First-principles data

Si (silicon), (111) slab, 6.3 Å thick hydrogen-passivated film by LDA => calculated E_g (direct) 1.946 eV; vs measured: bulk Si (diamond, Fd-3m): smallest direct gap = 3.4 eV (approximate)
ZrBr (zirconium monobromide) (space group No. 166), freestanding sheet, number of layers: 2 by PBEsol (remark: doubtful) => N(E) within ~0.2 eV of E_F 0.203 states/eV per atom
α-gallium oxide by HSE06@PBE => calculated max. energy gap near E_F 4.402 eV, calculated energy of the lowest unoccupied state relative to the highest occupied state 4.402 eV; vs measured: band gap = 5.1 eV (α, corundum)
Pd2GeSi (space group Pmma), (100) surface, 4.9 Å film by PBE => surface energy 0.63 J m-2
InAl2PAs2 (space group No. 119) by PBEsol (remark: doubtful) => static dielectric constant ε_0 12.9
hexagonal GST124 by PET-OMat-S (machine-learned potential) => volume 30.0 Å^3/atom
TaSi2C2Sn (space group No. 156) by PET-OMat-S (machine-learned potential) => heat of formation 0.18 eV atom⁻¹
WP, (100) film, about 8 Å thick, with Sb for the outermost P by PBEsol => calculated energy band gap 0.00 eV
ordered PbS0.5Se0.5 (space group No. 99) by PBEsol => lattice parameter a 4.248 Å, c-axis lattice parameter 6.009 Å
HfZrO4 (space group P-421m), neutral Hf-on-Zr antisite, 24-atom cell, from the pure elements by PBEsol (remark: doubtful) => formation energy E_f -0.18 eV
NbSiC2 (space group R3m) by PET-OMat-S (machine-learned potential) => lowest q = 0 optical phonon frequency ν_opt (minus sign if imaginary) 150.1 cm⁻¹
Hg3Mg3Se5S (space group P31m) by LDA (remark: doubtful: the gap is so narrow that the bands may be inverted) => electron effective mass 0.04 m_0
Mn2FeCo5 (space group No. 139) by PBEsol => volume 11.1 Å^3/atom
PbSnSe3 (space group No. 160), freestanding sheet, number of layers: 2 by rev-vdW-DF2 => mean nearest-neighbour (NN) spacing 2.801 Å, separation of the outermost nuclei along the surface normal 17.02 Å, average interlayer spacing 9.793 Å
zinc-blende boron phosphide (space group No. 216), S at the P position, 1-in-27 replacement by r2SCAN => lattice parameter a 4.530 Å, average bond length at the dopant site (4 nearest neighbors) 1.992 Å, per-atom volume change ΔV/V_0 -0.102 %
InTe (indium monotelluride) (space group No. 140), (101) slab, thickness t = 8.1 Å by PBEsol => calculated E_g (direct) 0.540 eV; vs measured: bulk InTe (I4/mcm): band gap = 0.22 eV (polycrystal, optical absorption)